According to hybrid DFT (HSE06), CdZn(NH2)F3 (P2_1) has a calculated band gap of 4.43 eV.
At the r2SCAN+rVV10 level, AgCuMgSiTe4 (I-4) shows a calculated band gap of 1.19 eV.
At the hybrid DFT (HSE06) level, BaSiO3 (P212121) shows a calculated band gap of 6.48 eV.
According to r2SCAN+rVV10, Na3NbSe4 (sodium niobium selenide) (P-42_1c) has a calculated band gap of 1.55 eV.
When Zn2GeO4 (R-3) is measured, the band gap is 4.68 eV. At the hybrid DFT (HSE06) level, rhombohedral Zn2GeO4 shows a calculated band gap of 4.05 eV.
At the HSE06 with spin-orbit coupling level, ordered Ge0.75Si0.25Te (Pmn2_1) shows a calculated band gap of 0.39 eV.
At the hybrid DFT (HSE06) level, half-Heusler TiPdGe shows a calculated band gap of 0.97 eV.
At the DFT (r2SCAN) level, Ca4La6IrPd39Al10 (Pmmm) shows a calculated band gap of 0.00 eV.
At the hybrid DFT (HSE06) level, BiW2Se3SBr2Cl (C2) shows a calculated band gap of 1.82 eV.
At the DFT (r2SCAN) level, Ta8Cu7Hg2 intermetallic (I4/mmm) shows a calculated band gap of 0.00 eV.
As measured, CoSi3P3 (P21) has a band gap of 1.46 eV (powder, diffuse reflectance). According to DD-r2SCANH, CoSi3P3 (Cm) has a calculated band gap of 1.15 eV.
According to hybrid DFT (HSE06), LiAg2CeF6 (Fm-3m) has a calculated band gap of 0.00 eV.
At the an optimally tuned hybrid with spin-orbit coupling level, Cs6RbSiAs7S15 (P1) shows a calculated band gap of 3.21 eV.
In experiments on ZnS (phase not stated), the band gap is 3.68 eV (300 K). According to hybrid DFT (HSE06), ZnS (zinc sulfide) (Pa-3) has a calculated band gap of 2.37 eV.
At the r2SCAN+rVV10 level, NaGeN (P6_3mc) shows a calculated band gap of 2.05 eV.
At the DFT (r2SCAN) level, Ti2NbAu2B4 (titanium niobium gold boride) (C2/m) shows a calculated band gap of 0.00 eV.